{"compound": "Al2AsGaN2", "space_group": "P3m1", "system": "biaxial ε∥ = +1.5%, (10-10) plane", "method": "r²SCAN", "average volume per atom [Å³ per atom]": 14.2}
{"compound": "BiIn4S3", "space_group": "I4/mmm", "method": "GGA-PBEsol", "density of states N(E) averaged over approximately EF ± 0.2 eV [states/eV per atom]": 0.366}
{"compound": "Zn8Ge", "space_group": "I4/mmm", "method": "HSE", "average volume per atom [Å³ per atom]": 15.7}
{"compound": "C12H8N2S4", "space_group": "P-1", "method": "r2SCAN+D3(BJ)", "theoretical minimum direct band gap [eV]": 1.323}
{"compound": "Al6AsN5", "space_group": "P31m", "method": "GGA-PBEsol", "remark": "doubtful", "harmonic mean of the directional hole effective masses [m₀]": 1.618}
{"compound": "Br4CdNa2", "space_group": "Cmmm", "system": "-0.75% [001] uniaxial strain", "method": "rSCAN", "strong-absorption onset (α = 10 μm⁻¹) [eV]": 4.680, "R at 589 nm [%]": 9.075, "index of refraction n for 589 nm light": 1.862, "k at 589 nm": 0.000, "index of refraction n for 193 nm light": 2.346, "k at 193 nm": 0.471}
{"compound": "Ir2PdPt", "space_group": "P4/mmm", "system": "at the lattice parameters of Ir2PtNi", "method": "GGA-PBEsol", "density of states N(E) averaged over approximately EF ± 0.2 eV [states/eV per atom]": 1.047, "avg. Fermi velocity vF [10⁵ m/s]": 4.347}
{"compound": "CoPdTi6", "space_group": "I4/mmm", "method": "LDA", "remark": "doubtful: it includes the strain energy of another functional's geometry", "ΔEf [eV/atom]": -0.24}
{"compound": "CoI3", "space_group": "C2/m", "system": "-1.6% [010] uniaxial strain", "method": "SCAN0", "theoretical minimum direct band gap [eV]": 2.531}
{"compound": "GaAl3BP5", "space_group": "R3m", "system": "-0.5% biaxial strain in the (10-10) plane", "method": "GW (G₀W₀@PBEsol)", "theoretical band gap Eg [eV]": 1.76}
{"compound": "AgH4WNSe4", "space_group": "I-4", "method": "r2SCAN+D3(BJ)", "ΔEf [eV/atom]": -0.35}
{"compound": "RuPtPdSi3", "space_group": "P4mm", "method": "GGA-PBEsol", "cell parameter a [Å]": 2.992, "lattice constant c [Å]": 9.069, "ρ [g/cc]": 9.960, "average nearest-neighbor distance [Å]": 2.578}
{"compound": "O6Sr2TiZr", "space_group": "Fm-3m", "method": "mTASK", "me* [m₀]": 0.68}
{"compound": "HgPdS4V2", "space_group": "P312", "method": "r²SCAN", "ΔEf [eV/atom]": -0.81}
{"compound": "O6ScTaTi", "space_group": "P-31c", "method": "HSE", "theoretical band gap Eg [eV]": 4.56}
{"compound": "Ag2GaInTe4", "space_group": "I-42m", "method": "GGA-PBEsol", "cell parameter a [Å]": 6.269, "lattice constant c [Å]": 12.78, "ρ [g/cc]": 6.021, "average nearest-neighbor distance [Å]": 2.693}
{"compound": "Au6GdSi2", "space_group": "P4/mmm", "method": "SCAN+rVV10", "remark": "doubtful: it relaxed to a cell whose proportions differ from the given one's by over 8%", "ΔEf [eV/atom]": -0.44}
{"compound": "Fe", "space_group": "Fm-3m", "system": "+0.5% uniaxial strain along [111]", "method": "GGA-PBEsol", "theoretical band gap Eg [eV]": 0.00, "experiment": "unstrained Fe (Im-3m): band gap 0 eV (a metal, no gap)"}
{"compound": "Fe4Ir", "space_group": "I4/m", "system": "biaxial ε∥ = +2.4%, (100) plane", "method": "PBEsol+DMFT", "largest lasting magnetic moment of any d shell in the paramagnetic regime [μB]": 2.084, "max. d-shell μ_inst [μB]": 2.506}
{"compound": "Pb2Sn2HgS5", "space_group": "Cm", "method": "HSE", "theoretical band gap Eg [eV]": 1.03}
{"compound": "Al3Ga5S3Se5", "space_group": "P3m1", "method": "SevenNet-l3i5+D3(BJ) (machine-learned potential)", "bulk modulus K [GPa]": 31}
{"compound": "hcp Al", "space_group": "P63/mmc", "system": "+0.8% uniaxial strain along [0001]", "method": "GGA-PBEsol", "remark": "doubtful: the k-mesh, or the interpolation on it, may be too coarse", "average volume per atom [Å³ per atom]": 16.4, "experiment": "unstrained Al (Fm-3m): volume 16.41 Å³/atom (diffraction)"}
{"compound": "PtS6Se2Zr3", "space_group": "R-3m", "method": "r²SCAN", "ΔEf [eV/atom]": -1.32}
{"compound": "BaCa2Hg4", "space_group": "Immm", "method": "SevenNet-l3i5 (machine-learned potential)", "bulk modulus K [GPa]": 29}
{"compound": "Mo8W", "space_group": "I4/mmm", "method": "EAM (force field)", "Voigt–Reuss–Hill shear modulus [GPa]": 126.9, "Hill-averaged Young's modulus [GPa]": 329.9, "elastic tensor component C11 [GPa]": 464.1, "elastic tensor component C12 [GPa]": 179.7, "elastic tensor component C13 [GPa]": 179.7, "elastic tensor component C33 [GPa]": 464.1}
{"compound": "AlFeLa2O6", "space_group": "C2/m", "system": "biaxial ε∥ = +3%, (001) plane", "method": "r²SCAN", "magnetization M [μB/atom]": 0.50}
{"compound": "C18H12N2O2", "space_group": "C2", "system": "at a pressure of 4 GPa", "method": "non-SCC DFTB+LJ (tight binding)", "theoretical band gap Eg [eV]": 3.38}
{"compound": "NaCl-type cadmium telluride", "system": "biaxial ε∥ = +1.5%, (111) plane", "method": "optB88-vdW", "density of states N(E) averaged over approximately EF ± 0.2 eV [states/eV per atom]": 0.505, "avg. Fermi velocity vF [10⁵ m/s]": 5.456}
{"compound": "MgNV3", "space_group": "Pm-3m", "method": "TPSS", "magnetization M [μB/atom]": 0.30}
{"compound": "ordered Sc0.75Al0.25N", "space_group": "P2_1/m", "method": "HSE", "theoretical band gap Eg [eV]": 1.30}
{"compound": "CoLiSe2", "space_group": "R-3m", "method": "PET-OMat-S (machine-learned potential)", "average volume per atom [Å³ per atom]": 17.0}
{"compound": "Ba3FeMn2O9", "space_group": "P3m1", "system": "biaxial ε∥ = +1.5%, (0001) plane", "method": "GGA-PBEsol", "density of states N(E) averaged over approximately EF ± 0.4 eV [states/eV per atom]": 0.428, "degree of spin polarisation around EF [%]": 31.55, "max. atomic spin moment ms [μB]": 3.151, "E(ε) − E(0) [meV/atom]": 4.962, "half-trace of the in-plane stress tensor (compression negative) [GPa]": 4.557}